Simulation summary

monoclinic magnesium dititanate in C2/m | r2SCAN | formation energy -3.16 eV per atom; vs measured: MgTi2O5 (Cmcm): formation enthalpy = -2509 kJ/mol (298 K, NIST-JANAF thermochemical tables)
YNi2C2 in Pmc21 | r2SCAN | formation energy -0.09 eV per atom